DFT results

We ran DFT (r2SCAN) on CuAlF5 (space group P2/m, No. 10) and found that its volume per atom is 12 Å³ per atom. When La2PoI2 (space group R-3m, No. 166) is calculated with r2SCAN+rVV10, the calculated band gap is 0.0 eV. We ran LDA against the same mixture on Sr5Sm2O8 (space group P-3m1, No. 164) (compare: mixture) and found that its energy above the competing phase assemblage in the local-density approximation is 86 meV atom⁻¹. We ran r2SCAN+rVV10 on SrGa3Te4 (space group R-3m) and found that its net magnetization is 0.0 μB per atom. When KTlCl4 (space group I41/a, No. 88) is calculated with hybrid DFT (HSE06), the calculated minimum direct band gap is 3.65 eV. When Sm2MnFeO6 (space group P21/c) is calculated with DFT (r2SCAN) (remark: 4f moments left out; the magnetic order is undecided), the highest magnetic moment on any atom is 3.76 μ_B, the saturation magnetization is 0.00 T and the energy by which FM order is favored over the best competing order is -121 meV per magnetic atom. We ran DFT (r2SCAN) on ThFeAsN (space group P4/nmm, No. 129) and found that its mass per unit volume is 8.63 g/cc, its E_compound − E_competing phases is -109 meV atom⁻¹ and its atomisation energy per atom is 5.82 eV per atom. When Y2Fe3Ga3Se12 (space group P63, No. 173) is calculated with DFT (r2SCAN) (remark: the magnetic order is undecided), the net magnetization is 0.2 μB per atom. When CaWO4 (space group Cmcm) is calculated with DFT (r2SCAN), the bulk modulus B_0 is 44 GPa. Experiment gives CaWO4 (scheelite, I41/a) a bulk modulus of 74 GPa (powder, ADXRD in diamond-anvil cell). We ran hybrid DFT (HSE06) on CdI2-type VI2 (space group P-3m1) and found that its calculated minimum direct band gap is 3.77 eV. We ran G0W0 with spin-orbit coupling on BaPb2Cl6 (space group P31c, No. 159) and found that its calculated band gap is 4.7 eV. When CoGeP (space group F-43m) is calculated with DFT (r2SCAN), the Co d-band centre (occupied states only) is -2.42 eV.